According to r2SCAN+rVV10, Ge3Te4 (space group R-3m) (at 3 GPa) has a volume per atom of 26 Å3/atom. At the PET-OMAD-S (machine-learned potential) level, Hf2 Si4 Ta1 Ti1 (space group Pmmm) shows a volume per atom of 16 Å3/atom. According to r2SCAN, Cd2Hg3S2Se3 (space group Cm) (-1.2% biaxial strain in the (100) plane) has a volume per atom of 28 Å3/atom. According to r2SCAN, As1 In8 N2 P3 Sb2 (space group C2) has a volume per atom of 25 Å3/atom. At the r2SCAN level, Pb7 S5 Se2 (space group R-3m) (P = 2 GPa) shows a volume per atom of 27 Å3/atom. At the PBEsol level, Cu1 N2 Na5 (space group I4/mmm) (P = 4 GPa) shows a volume per atom of 21 Å3/atom. When NbS (P63/mmc) at ambient pressure is measured, the volume is 15.42 Å³/atom (diffraction). According to r2SCAN, NiAs-type NbS (space group P63/mmc) (at 2.5 GPa) has a volume per atom of 15 Å3/atom. At the PBEsol level, Al4 B1 Ga1 P6 (space group Cm) shows a volume per atom of 19 Å3/atom. According to HSE06, Ag4Au5Cu (space group P2/m) has a volume per atom of 17 Å3/atom. At the LDA level, Ag3 Cu2 Ni1 Sn2 (space group R3m) shows a volume per atom of 15 Å3/atom. At the r2SCAN level, epsilon1-Cu3Ge (space group Pmmn) shows a volume per atom of 12 Å3/atom. As measured, Cd2Ta2O7 (Fd-3m) has a volume of 12.71 Å³/atom (diffraction). According to PBEsol, Cd2Ta2O7 (space group C2/m) has a volume per atom of 15 Å3/atom. According to CHGNet 0.3.0 (machine-learned potential), CuMoFe2Pt4 (space group P4/mmm) (-0.75% biaxial strain in the (001) plane) has a volume per atom of 14 Å3/atom. At the PBEsol level, Au3 Gd1 Li2 (space group P4/mmm) shows a volume per atom of 17 Å3/atom. At the PBEsol level, Ga2 Se1 Te1 (space group Ima2) ((001) in-plane biaxial strain of +3%) shows a volume per atom of 25 Å3/atom. According to r2SCAN, chalcopyrite ZnSiAs2 (space group I-42d) has a volume per atom of 21 Å3/atom. According to r2SCAN, Co2 Ni5 Pt4 (space group Cm) has a volume per atom of 13 Å3/atom. At the vdW-DF3-opt2 level, Cs1 S2 Sc1 (space group P6_3/mmc) (P = 1.5 GPa) shows a volume per atom of 24 Å3/atom. According to r2SCAN, Cl6 Cs2 Na1 Sm1 (space group Fm-3m) has a volume per atom of 32 Å3/atom. At the HSE06 level, As3 B2 Ga2 Sb1 (space group P3m1) shows a volume per atom of 19 Å3/atom. According to PBEsol, MgSnSe2 (space group P-6m2) has a volume per atom of 29 Å3/atom. According to PBEsol, Ba3 Ga2 Ge2 (space group Immm) has a volume per atom of 30 Å3/atom. At the SevenNet-l3i5 (machine-learned potential) level, Ni2 Ru1 Si5 Ti2 (space group I4mm) (I4mm configuration, 69% heteroatomic pairs) (remark: doubtful: it relaxed to a cell whose proportions differ from the given one's by over 8%) shows a volume per atom of 13 Å3/atom. When unstrained ZnO (P63mc) is measured, the volume is 11.90 Å³/atom (293 K, diffraction). According to rigid-ion Morse (force field), rock-salt zinc oxide (space group Fm-3m) (ε_[001] = +1.5%, uniaxial) has a volume per atom of 9 Å3/atom.